Calculations on TeO3 (P6322, No. 182) with DFT-r2SCAN yield a cell volume per atom of 11.0 Å3/atom. Experimentally, TeO3 (R-3c) has a volume of 11.27 Å³/atom (diffraction).
Calculations on Rb2NaRhCl6 (P-3m1, No. 164) with r2SCAN+rVV10 yield a cell volume per atom of 26.8 Å3/atom.
With r2SCAN+rVV10, we obtain for La6AsSe3S2 (C2/m) a cell volume per atom of 27.4 Å3/atom.
With DFT-r2SCAN, we obtain for GdPd3As2 (C2/m, No. 12) a cell volume per atom of 17.9 Å3/atom.
With DFT-r2SCAN, we obtain for Li2CuPa2S6 (C2/m) a cell volume per atom of 22.2 Å3/atom.
With DFT-r2SCAN, we obtain for MgRh2Ge2 (P21/m, No. 11) a cell volume per atom of 16.1 Å3/atom.
With r2SCAN+rVV10, we obtain for WMoSe2S2 (P-6m2, No. 187) a cell volume per atom of 19.3 Å3/atom.
With r2SCAN+rVV10, we obtain for Sr4AsSe2Cl (I4/mmm, No. 139) a cell volume per atom of 30.3 Å3/atom.
Calculations on ScGa2 (I41/amd) with DFT-r2SCAN yield a cell volume per atom of 17.7 Å3/atom. As measured, ScGa2 (Imma) has a volume of 18.06 Å³/atom (diffraction).
Calculations on Y3RhPd2In3 (P-62m, No. 189) with DFT-r2SCAN yield a cell volume per atom of 21.6 Å3/atom.
Calculations on CaCeAs2 (R-3m, No. 166) with r2SCAN+rVV10 yield a cell volume per atom of 26.3 Å3/atom.
Calculations on TlSnBr2F (P21/m) with r2SCAN+rVV10 yield a cell volume per atom of 27.4 Å3/atom.
With DFT-r2SCAN, we obtain for SrMg2Sn2 (I4/mmm, No. 139) a cell volume per atom of 28.2 Å3/atom.
With DFT-r2SCAN, we obtain for Y2Pt3Si (R-3m) a cell volume per atom of 18.0 Å3/atom.
Calculations on InZr4Se8 (R-3m) with r2SCAN+rVV10 yield a cell volume per atom of 27.6 Å3/atom.
With DFT-r2SCAN, we obtain for YMg2ZrAu4 (P4/mmm) a cell volume per atom of 19.6 Å3/atom.
With r2SCAN+rVV10, we obtain for Tl4TmY3S8 (R-3m) a cell volume per atom of 25.5 Å3/atom.
Calculations on BaAg6Au6 (Immm, No. 71) with DFT-r2SCAN yield a cell volume per atom of 19.8 Å3/atom.
With DFT-r2SCAN, we obtain for La5YN5 (C2/m, No. 12) a cell volume per atom of 19.4 Å3/atom.
Calculations on Zr8Pd3Ag (P4/mmm, No. 123) with DFT-r2SCAN yield a cell volume per atom of 20.4 Å3/atom.
With r2SCAN+U+rVV10, we obtain for Mn(SO4)2 (C2/m, No. 12) a cell volume per atom of 11.5 Å3/atom.
With DFT-r2SCAN, we obtain for YMg3Pt12 (P4/mmm) a cell volume per atom of 15.7 Å3/atom.
With r2SCAN+U, we obtain for Cd2MnNbO6 (C2/m, No. 12) a cell volume per atom of 11.7 Å3/atom.
With DFT-r2SCAN, we obtain for Sr2PdAg3Sn4 (P-4m2) a cell volume per atom of 25.0 Å3/atom.